Computed values

CaMg₂PN in Imma / DFT-r2SCAN / volume per atom 16.7 Å3/atom
Ni2Si3 in P63/mmc / DFT-r2SCAN / volume per atom 12.8 Å3/atom
Co3Ir2Ga4Al in C2/m / DFT-r2SCAN / volume per atom 12.6 Å3/atom
Nd7B8C8Te2SeS2 in P1 / r2SCAN+rVV10 / volume per atom 15.3 Å3/atom
Lu₃RuC in P4/mmm / DFT-r2SCAN / volume per atom 19.0 Å3/atom
BiScTe₃ in R3m / r2SCAN+rVV10 / volume per atom 32.4 Å3/atom
ScGeSe₃ in R3̄ / HSE06+D3 / volume per atom 23.5 Å3/atom
KBa₄LaIn₄O₁₂ in Cmmm / DFT-HSE06 / volume per atom 16.6 Å3/atom
Ta6PdBiSe in P4mm / rev-vdW-DF2 / volume per atom 19.4 Å3/atom
GaAl₂As₂P in Cmc2₁ / DFT-HSE06 / volume per atom 22.1 Å3/atom
PbSn₇Te₈ in Fm3̄m / r2SCAN+rVV10 / volume per atom 32.0 Å3/atom
double perovskite La₂ZnRhO₆ / DFT-r2SCAN / volume per atom 12.5 Å3/atom [lab value: volume 12.50 Å³/atom (diffraction)]
NiHf₄Te₃ in P4/nmm / r2SCAN+rVV10 / volume per atom 23.3 Å3/atom
NaSiSe₂ in P1̄ / r2SCAN+rVV10 / volume per atom 25.8 Å3/atom
Ga4SeS3 in P63/mmc / DFT-r2SCAN / volume per atom 23.6 Å3/atom
Sr₂₁Zn₄₁Si₃P₄₀ in P3 / LAK / volume per atom 21.3 Å3/atom